1. Cu1 In1 Pd4 (space group P3m1): HSEsol calculated band gap 0.0 eV
2. V4InSnC2 (space group P-6m2): DFT (r2SCAN) calculated band gap 0.0 eV
3. Br1 Ca1 Cl5 Mg1 Tl2 (space group P1): DD-r2SCANH calculated band gap 5.8 eV
4. CaLa2VO6 (space group R-3): DFT (PBEsol) (remark: doubtful: the gap is so narrow that the bands may be crossed or inverted) calculated band gap 0.0 eV
5. NiPdAg2O4 (space group P2/m), -1% biaxial strain in the (001) plane: r2SCAN+rVV10 (remark: doubtful: the gap is so narrow that the bands may be crossed or inverted) calculated band gap 0.1 eV
6. Cu1 Hf4 Pt1 (space group P4/mmm): hybrid DFT (HSE06) calculated band gap 0.0 eV
7. Al2 As2 Ga1 Sb1 (space group Cm): DFT (r2SCAN) calculated band gap 1.2 eV
8. In2GaAlN4 (space group I-4): DFT (LDA) calculated band gap 1.0 eV
9. TaTiC2 (space group P-6m2): HISS calculated band gap 0.0 eV
10. Mo1 Ta1 V6 (space group P4/mmm): hybrid DFT (HSE06) calculated band gap 0.0 eV
11. Zr3Rh (space group Pm-3n): HSE03+SOC calculated band gap 0.0 eV; vs lab value: Zr3Rh (phase not stated): band gap = 0 eV (a metal, no gap)
12. 15R-ZnS (space group R3m), +3.6% uniaxial strain along [11-20], other dimensions held: vdW-DF3-opt1 calculated band gap 1.8 eV; vs lab value: unstrained ZnS (phase not stated): band gap = 3.67 eV
13. Ge1 Ta2 Ti3 (space group R-3m), keeping the Ta2V3Ge lattice: hybrid DFT (HSE06) calculated band gap 0.0 eV
14. Ga2S2Se (space group I41md): HISS+SOC calculated band gap 3.9 eV
15. Al1 La2 Te1 (space group Cmcm): r2SCAN+D4 calculated band gap 0.0 eV
16. Ca1 In2 O6 Sn1 (space group R3), (10-10) biaxial strain, ε = -0.75%: r2SCAN+D3(BJ) calculated band gap 2.4 eV
17. wolframite-type MgMoO4 (space group P2/c): DD-RSH-CAM calculated band gap 5.1 eV; vs lab value: MgMoO4 (C2/m): band gap = 4.97 eV (single crystal, optical absorption edge)
18. Ac1 K2 Lu1 Se4 (space group P2/m): hybrid DFT (HSE06) calculated band gap 3.0 eV
19. Au1 Ba4 Mg2 Pt1 Sn4 (space group Imm2): rev-vdW-DF2 calculated band gap 0.0 eV
20. Br2 Cl2 In2 Se1 (space group Fmmm): DFT (PBEsol) calculated band gap 0.9 eV
21. As2 Hf1 Na2 (space group P-3m1), keeping the Na2ThAs2 lattice: TPSS calculated band gap 0.3 eV
22. B2AsN (space group P-4m2), at 2 GPa: B3PW91 calculated band gap 1.2 eV
23. K1 La2 O2 S4 Ta1 (space group P-1): DFT (PBEsol) calculated band gap 1.5 eV
24. TiAs2S6 (space group R3), +1.5% biaxial strain in the (0001) plane: HSE06+D3 calculated band gap 2.3 eV